Computed values

monoclinic W3TaSSe7 in Cm, neutral tungsten vacancy (next to 2 S and 4 Se), relative to the pure elements, supercell of 24 atoms / r²SCAN+D3(BJ) / formation energy: 4.90 eV
cubic Ru2NbZr in Fm-3m, (110) facet, 9.0 Å slab / r²SCAN / surface energy: 1.94 J/m2
MgS2O7 in P-1, Se substituting for S (4-fold site), 1 in 8 / HSE / lattice constant a: 4.971 Å / lattice constant b: 6.977 Å / lattice constant c: 8.418 Å / mean distance from the doped site to its 4 nearest neighbours: 1.645 Å / change in volume per atom: 1.808 %
tetragonal Bi4Sc5Te in I4/m, (110) facet, 13.2 Å slab / r²SCAN+SOC (remark: doubtful: it includes the strain energy of another functional's geometry) / surface energy: 0.79 J/m2
TiCoNiZn in F-43m, neutral Zn-on-Ti antisite, 32-atom cell, from the pure elements / r²SCAN / formation energy: 1.00 eV
MgCd7Se3Te5 in Cm, neutral Te vacancy (site 1 of 4), 32-atom cell / r²SCAN+D3(BJ) / computed widest gap near the Fermi level: 1.364 eV / computed gap between filled and empty levels: 1.364 eV
BiSbSeTe2 in Cm, sheet, 2 layers / HSE06+D3(BJ) / electron effective mass: 0.10 m_e
monoclinic Ge3Se4 in C2/m, (110) facet, 14.3 Å slab / HSE / computed band gap: 0.00 eV
MgNi in P63/mmc, neutral C interstitial, 36-atom cell, Ni-rich / r²SCAN / formation energy: 0.71 eV
monoclinic Cu7Ag in P2/m, neutral copper vacancy (site 1 of 5), 32-atom host supercell / r²SCAN / mean outward shift of the defect site's first shell of neighbours: -0.023 Å / largest shift of a host atom: 0.049 Å
orthorhombic ordered AgCl0.5Br0.5 in Fmm2, (100) facet, 5.6 Å slab / GGA-PBEsol / surface energy: 0.14 J/m2
Hf2TaSe4Te2 in P3m1, neutral Se vacancy (site 3 of 4), 36-atom cell / HSE12s / density of states within about 0.4 eV of the Fermi level: 0.326 states/eV per atom
tetragonal Al5Co3Ru2 in P4/mmm, (110) facet, 8.2 Å slab / HSE (remark: doubtful: it includes the strain energy of another functional's geometry) / surface energy: 2.48 J/m2
triclinic InCa5 in P-1 / GGA-PBEsol / density of states within about 0.4 eV of the Fermi level: 0.947 states/eV per atom
monoclinic PdSr2Ge2 in C2/m / DFT-LDA / density of states within about 0.2 eV of the Fermi level: 0.535 states/eV per atom
trigonal ZnPd6La2 in P-3m1, (0001) facet, 11.7 Å slab / GGA-PBEsol / density of states within about 0.2 eV of the Fermi level: 0.193 states/eV per atom
tetragonal Fe2BaSe4 in I4/m, (100) facet, 7.7 Å slab / GGA-PBEsol (remark: doubtful) / surface energy: 0.25 J/m2
monoclinic ordered Mg0.6Zn0.4 in C2/m, copper on the zinc site, sublattice concentration 1/12 / HISS / density of states within about 0.4 eV of the Fermi level: 0.256 states/eV per atom
orthorhombic inverse perovskite Sr3SiO / SevenNet-l3i5+D3(BJ) (machine-learned potential) / volume: 25.2 Å³/atom [measured: volume = 25.54 Å³/atom (diffraction)]
CuTa2O6 in Imm2, (100) surface, 8.5 Å film / HSE / largest spin moment on one atom: 0.732 μB
rhombohedral TiSrSb2 in R-3m, (11-20) facet, 6.2 Å slab / r²SCAN / surface energy: 0.75 J/m2
monoclinic Sn3TaS8 in P2/m, phosphorus on the sulfur site (site 1 of 4), sublattice concentration 1/16 / r²SCAN+D3(BJ) / density of states within about 0.4 eV of the Fermi level: 0.309 states/eV per atom
monoclinic Zn9Mg2Ca in C2/m, (100) facet, 12.7 Å slab / optB88-vdW / density of states within about 0.2 eV of the Fermi level: 0.318 states/eV per atom
tetragonal ZnCu3Ni4 in I4/mmm, (100) facet, 9.9 Å slab / PET-OMat-S (machine-learned potential) / surface energy: 1.80 J/m2